Calculated properties

TiNb2C2 [Immm]; HSEsol+SOC; volume 12 Å³ per atom
TaRh₂Ni [P4/mmm]; HSE06; volume 14 Å³ per atom
AgCuO₂ [C2/m]; PBEsol; volume 12 Å³ per atom [experimental value: AgCuO2 (R-3m): volume = 12.39 Å³/atom (diffraction)]
SrZn₄Pd [P6̄m2]; r2SCAN; volume 18 Å³ per atom
AuAgSb₄ [P2/m]; optPBE-vdW; volume 26 Å³ per atom
MgHfPd₂ [Fm3̄m]; r2SCAN; volume 17 Å³ per atom
Ba4Ag2AsP [P2/m]; HISS; volume 41 Å³ per atom
LaRhGe [P4/nmm]; PET-OMat-S (machine-learned potential); volume 22 Å³ per atom
Fe3Ge [Pm-3m]; r2SCAN; volume 12 Å³ per atom [experimental value: Fe3Ge (P63/mmc): volume = 12.21 Å³/atom (diffraction)]
BaSr₂MgSi₂O₈ [P3̄m1]; SevenNet-l3i5 (machine-learned potential); volume 14 Å³ per atom
AuCoS2 [R-3m]; SCAN+rVV10; volume 17 Å³ per atom
AuInTe₂ [I4̄2m]; r2SCAN; volume 35 Å³ per atom
K2NaGaI4 [P2/m]; vdW-DF3-opt1; volume 38 Å³ per atom
SrCaNCl [R3m]; PET-MAD-S 1.6 (machine-learned potential); volume 21 Å³ per atom
Cs₂NaAlCl₆ [Fm3̄m]; PET-MAD-S 1.6 (machine-learned potential); volume 27 Å³ per atom
TaRu₅Si₄ [P4/mmm], at 2 GPa; PBEsol; volume 13 Å³ per atom
La₂CuAl₇ [P4mm]; PBEsol; volume 20 Å³ per atom
CaAuAg [Imma]; MACE-MPA-0 (machine-learned potential); volume 22 Å³ per atom
GeSi₂ [I4̄m2], -3% biaxial strain parallel to (001); LDA; volume 20 Å³ per atom
elemental nitrogen [Immm], at 1.5 GPa; LDA (remark: doubtful: it relaxed to a cell whose proportions differ from the given one's by over 8%); volume 14 Å³ per atom
W₂Nb [Cmcm], +2.4% biaxial strain parallel to (100); PBEsol; volume 17 Å³ per atom
ε-titanium(II) oxide, -0.8% biaxial strain parallel to (101̄0); r2SCAN; volume 10 Å³ per atom [experimental value: unstrained TiO (Fm-3m): volume = 9.11 Å³/atom (diffraction)]
K2SCl6 [Fm-3m]; PET-MAD-S 1.6 (machine-learned potential); volume 26 Å³ per atom
CsRb₃H₄Se₄ [P1], -2% strain applied along the [100] axis; PBEsol; volume 29 Å³ per atom
LaAu₃Cu₂ [P6/mmm]; MACE-MPA-0 (machine-learned potential); volume 19 Å³ per atom
La₂PtCu [Amm2]; PET-OMat-S (machine-learned potential); volume 25 Å³ per atom
LiRh2Ge [Fm-3m]; r2SCAN+rVV10; volume 12 Å³ per atom
cesium hexafluoroaurate(V) [R3̄m]; CAM-B3LYP; volume 19 Å³ per atom
Zn3CdO2S2 [C2], +3% biaxial strain in the (001) plane; OFR2; volume 17 Å³ per atom
LaTaSbO [P4/nmm]; HSE06; volume 21 Å³ per atom
Sc₆CoNi₃Zn₂ [I4mm], +1.6% biaxial strain parallel to (001); r2SCAN; volume 17 Å³ per atom
MnFe₂In₃ [Cmmm]; PBEsol; volume 16 Å³ per atom